First-principles data

At the PBEsol level, Cd2Zn3S5 (space group I-4m2) shows a volume per atom of 21.3 Å3/atom.
At the HSEsol level, Fe2P2O7 (space group C2/m) shows a maximum local spin moment of 3.718 Bohr magnetons.
According to PBEsol, Cu₄Rh (space group I4/m) has a DOS near EF (about ±0.4 eV) of 0.653 states/eV per atom, a GH of 60.80 GPa, a Young's modulus (Voigt–Reuss–Hill average) of 164.7 GPa, a C11 of 256.1 GPa, a C12 of 145.3 GPa and a C13 of 165.6 GPa.
According to HSE06, CdHgS₆Zn₄ (space group P3m1) has a formation enthalpy of -0.79 eV per atom.
At the DD-r²SCANH level, 2H-silicon carbide (shear strain of +4.5% between the [11̄00] and [112̄0] directions) shows a calculated minimum direct band gap of 5.269 eV. Measurements on unstrained SiC (3C, F-43m) find a smallest direct gap of 5.8 eV (X5v-X1c critical point transition, assigned with band calculation, reflectivity).
At the LDA level, TaMo2 (space group P4/mmm) shows a calculated band-gap energy of 0.00 eV.
According to optB88-vdW, AlInMgS₂Se₂ (space group C2) has an average electron effective mass of 0.24 mₑ.
According to PET-OMat-S (machine-learned potential), CoScZnZr (space group P4mm) has a softest optical mode frequency at q = 0 (negative if unstable) of 121.7 1/cm.
According to r²SCAN+rVV10, Ga₂Se₂Te (space group R3m) has a formation enthalpy of -0.40 eV per atom.
According to PBEsol, BiSO (space group I4/mmm) (remark: doubtful: the gap is so narrow that the bands may be inverted) has an average electron effective mass of 0.33 mₑ.
At the PBEsol level, NiSn (space group P6₃/mmc) shows a volume per atom of 16.8 Å3/atom. In the lab, NiSn (P63/mmc) shows a volume of 18.18 Å³/atom (diffraction).
At the r2SCAN level, CdSe₄SnZn (space group I4̄) (remark: without LO-TO splitting) shows a highest Γ-point phonon frequency of 241 1/cm.
At the PET-OMat-S (machine-learned potential) level, CuGa₅Hf (space group P4/mmm) shows a GH of 28.42 GPa, a Young's modulus (Voigt–Reuss–Hill average) of 76.67 GPa, a C11 of 122.2 GPa, a C12 of 45.92 GPa, a C13 of 75.37 GPa and a C33 of 138.3 GPa.
According to SG4, ordered Ba₀.₅Ca₀.₅ (space group Cmmm) (remark: doubtful) has a mean ρ0 × λ over crystal directions of 25.88 10⁻¹⁶ Ω m².
According to PBEsol, CdGaSbS (space group R3m) has a compression modulus of 55 GPa.
According to r2SCAN, Se₄SnTaTe₂Zr (space group Cm) has an aggregate shear-wave velocity VS of 1.336 km s⁻¹ and a Debye characteristic temperature from elastic data of 143.3 K.
According to optB86b-vdW, L10 PtV has a volume per atom of 14.0 Å3/atom. When it is measured, the volume is 14.08 Å³/atom (diffraction).
According to PBEsol+SOC, AgHfZn₂ (space group Fm3̄m) has a compression modulus of 123 GPa.
At the r²SCAN+rVV10 level, 1T-hafnium disulfide (at p = 1 GPa) shows a volume per atom of 21.6 Å3/atom.
According to r2SCAN, Ba7CaCd2 (space group P1) has a volume per atom of 51.4 Å3/atom.
At the mBEEF level, ordered Ba₀.₅Ca₀.₅PdO₃ (space group Amm2) shows a volume per atom of 12.5 Å3/atom.
At the PET-OMAD-S (machine-learned potential) level, Al5PSb4 (space group I-4) (-1.2% biaxial strain in the (001) plane) shows a volume per atom of 26.7 Å3/atom.
At the PET-MAD-S 1.6 (machine-learned potential) level, ordered GeS₀.₄Se₀.₄Te₀.₂ (space group R3m) shows a C44 of 34.08 GPa, a νH of 0.218, a longitudinal wave velocity of the polycrystalline aggregate of 3.477 km s⁻¹, an aggregate shear-wave velocity VS of 2.088 km s⁻¹ and a Debye characteristic temperature from elastic data of 240.0 K.
According to PBEsol, Ag₃AlB₈ (space group P6/mmm) has a DOS near EF (about ±0.4 eV) of 0.231 states/eV per atom.
According to PBEsol+D3(BJ), Na2O (space group P42/mnm) has a volume per atom of 15.9 Å3/atom. As measured, Na2O (Fm-3m) has a volume of 14.25 Å³/atom (diffraction).
At the PBEsol level, Be₂Se₅Zn₃ (space group R3m) shows a volume per atom of 20.2 Å3/atom.
According to r²SCAN+rVV10, Co₄Nb₃Zn (space group R3̄m) has a calculated band-gap energy of 0.00 eV.
At the LDA level, MnFeNiGa (space group F-43m) (at 2.5 GPa) shows a DOS near EF (about ±0.2 eV) of 0.741 states/eV per atom, an avg. Fermi velocity vF of 1.456 10⁵ m/s, a spin polarization ratio near the Fermi energy of 75.39 % and a maximum local spin moment of 2.639 Bohr magnetons.
At the PET-OMAD-S (machine-learned potential) level, ordered Sr₀.₂₅Ca₀.₇₅F₂ (space group Pm3̄m) shows a lattice thermal conductivity at 300 K, averaged over x, y and z of 4.712 W/mK and an isotropic average of the lattice thermal conductivity tensor at 300 K in the absence of isotopic disorder of 4.722 W/mK.
According to PBEsol, CuMo₂Rh (space group Pmm2) (remark: without LO-TO splitting) has a highest Γ-point phonon frequency of 247 1/cm.
At the HSE06 level, CoAlO3 (space group R-3) shows a calculated band-gap energy of 4.44 eV.
According to rVV10, LuScSe2BrCl (space group Pmm2) (remark: doubtful) has a hole effective mass mh* harmonically averaged over directions of 0.586 mₑ.